{"compound": "WC-type hafnium nitride", "method": "PET-OMat-S (machine-learned potential)", "heat of formation [eV atom⁻¹]": -1.4, "measured": "HfN (Fm-3m): formation enthalpy = -1.9132 eV/atom (298.15 K)"}
{"compound": "strontium titanate (SrTiO₃)", "space_group": "Imma, #74", "system": "biaxial ε∥ = -1.6%, (001) plane", "method": "LDA", "volume [Å3/atom]": 11, "measured": "unstrained SrTiO3 (Pm-3m): volume = 11.91 Å³/atom (diffraction)"}
{"compound": "rock-salt YSe", "space_group": "Fm-3m", "method": "r2SCAN", "D(E) averaged from about 0.2 eV below to about 0.2 eV above EF [states/eV per atom]": 0.485, "mean Fermi speed [10⁵ m/s]": 8.753, "melting point [K]": 2161, "measured": "melting point = 2380 K (polycrystal, visual polythermal analysis)"}
{"compound": "Zr6MnTe2", "space_group": "P-62m", "method": "LDA", "net magnetic moment μ [Bohr magnetons per atom]": 0.2}
{"compound": "HfWTe₈", "space_group": "P422, #89", "system": "-2.25% biaxial (001) strain at constant perpendicular cell length", "method": "revPBE", "D(E) averaged from about 0.2 eV below to about 0.2 eV above EF [states/eV per atom]": 0.278}
{"compound": "ordered In₀.₅Al₀.₅P", "space_group": "P-4m2, #115", "system": "biaxial ε∥ = +0.8%, (001) plane", "method": "LDA", "strain energy [meV per atom]": 0.969, "average in-plane stress (σxx + σyy)/2 (tensile > 0) [GPa]": 0.863}
{"compound": "PtCu", "space_group": "P3m1, #156", "method": "SCAN", "D(E) averaged from about 0.2 eV below to about 0.2 eV above EF [states/eV per atom]": 0.516}
{"compound": "Ga₅N₂P₂As", "space_group": "Cm, #8", "method": "MACE-MPA-0 (machine-learned potential)", "lowest optical-branch frequency at the BZ center (negative for an imaginary mode) [cm^-1]": 68.15}
{"compound": "Sr₃HfZr₂O₉", "space_group": "P4/mmm, #123", "method": "r2SCAN", "D_calc [g/cm³]": 6.009, "avg. NN distance rNN [angstrom]": 2.234, "unit-cell edge length a [angstrom]": 4.135, "c-axis lattice parameter [angstrom]": 12.41, "average nearest-neighbor distance at the 6-coordinate Zr site [angstrom]": 2.071}
{"compound": "CaTiB4C4", "space_group": "P4/m", "method": "PET-OMat-S (machine-learned potential)", "C44 [GPa]": 53.56}
{"compound": "ordered Sn₀.₂₅Ge₀.₇₅", "space_group": "P-6m2, #187", "method": "PET-OMat-S (machine-learned potential)", "volume [Å3/atom]": 27}
{"compound": "PdSe2", "space_group": "Pa-3", "system": "started as Pbca", "method": "vdW-DF-C09", "D(E) averaged from about 0.4 eV below to about 0.4 eV above EF [states/eV per atom]": 0.574, "Voigt–Reuss–Hill shear modulus [GPa]": 24.90, "isotropic Young's modulus in the Voigt–Reuss–Hill (VRH) scheme [GPa]": 68.47, "C11 [GPa]": 121.0, "C12 [GPa]": 76.45, "C44 [GPa]": 26.84}
{"compound": "ordered W₀.₅Mo₀.₅S₂", "system": "isolated sheet, in-plane uniaxial ε = +0.5%, ⊥ shortest lattice translation", "method": "GFN1-xTB (tight binding)", "strain energy [meV per atom]": 0.315, "uniaxial stress as force per unit width (positive for tension) [N/m]": 0.585}
{"compound": "ZrPt₂SeTe₅", "space_group": "P3m1, #156", "method": "PBE", "D(E) averaged from about 0.2 eV below to about 0.2 eV above EF [states/eV per atom]": 0.286}
{"compound": "Mg5ZnO6", "space_group": "C2/m", "system": "+1% biaxial strain in the (001) plane", "method": "PBE", "calculated smallest valence-to-conduction band gap at the same k-point [eV]": 3.547}
{"compound": "Hf₂ZrTiO₈", "space_group": "P-42m, #111", "system": "biaxial ε∥ = +1.2%, (001) plane", "method": "r2SCAN", "remark": "doubtful", "directionally averaged hole effective mass (harmonic mean) [m0]": 2.469, "strain energy [meV per atom]": 4.161}
{"compound": "Be₃Ga", "space_group": "P-6m2, #187", "method": "PET-OMAD-S (machine-learned potential)", "remark": "doubtful: it relaxed to a cell whose proportions differ from the given one's by over 8%", "heat of formation [eV atom⁻¹]": 0.3}
{"compound": "ZrTaPtZn", "space_group": "P4mm, #99", "method": "PW91+SOC", "D(E) averaged from about 0.2 eV below to about 0.2 eV above EF [states/eV per atom]": 0.907, "mean Fermi speed [10⁵ m/s]": 3.515}
{"compound": "BaZn", "space_group": "Pm-3m, #221", "method": "SevenNet-0 (machine-learned potential)", "Voigt–Reuss–Hill shear modulus [GPa]": 8.31, "isotropic Young's modulus in the Voigt–Reuss–Hill (VRH) scheme [GPa]": 21.55, "C11 [GPa]": 26.88, "C12 [GPa]": 13.09, "C44 [GPa]": 9.41, "Poisson's ratio (Voigt–Reuss–Hill average)": 0.297}
{"compound": "ScLuSe₃", "space_group": "R-3c, #167", "method": "PBE", "D_calc [g/cm³]": 5.583, "avg. NN distance rNN [angstrom]": 2.604, "unit-cell edge length a [angstrom]": 7.179, "c-axis lattice parameter [angstrom]": 18.27, "average nearest-neighbor distance at the 3-coordinate Se site [angstrom]": 2.700}
{"compound": "In₂GeSiO₇", "space_group": "Cm, #8", "method": "PBE", "remark": "doubtful", "directionally averaged hole effective mass (harmonic mean) [m0]": 1.688}
{"compound": "TaSnS2", "space_group": "P63/mmc", "system": "+2% biaxial strain in the (0001) plane", "method": "PBEsol", "D(E) averaged from about 0.2 eV below to about 0.2 eV above EF [states/eV per atom]": 0.289, "strain energy [meV per atom]": 9.348, "average in-plane stress (σxx + σyy)/2 (tensile > 0) [GPa]": 3.669}
{"compound": "ZrCo₂NiGe₄", "space_group": "Pm, #6", "method": "RPBE", "D(E) averaged from about 0.2 eV below to about 0.2 eV above EF [states/eV per atom]": 0.534}
{"compound": "HfTi₃Nb₂N₆", "space_group": "P4/mmm, #123", "method": "PET-OMat-S (machine-learned potential)", "C44 [GPa]": 92.77, "Poisson's ratio (Voigt–Reuss–Hill average)": 0.289, "longitudinal sound speed in the polycrystalline material [km/s]": 7.533, "S-wave velocity of the polycrystalline material [km/s]": 4.102, "elastic-constant Debye temperature TD [K]": 621.6}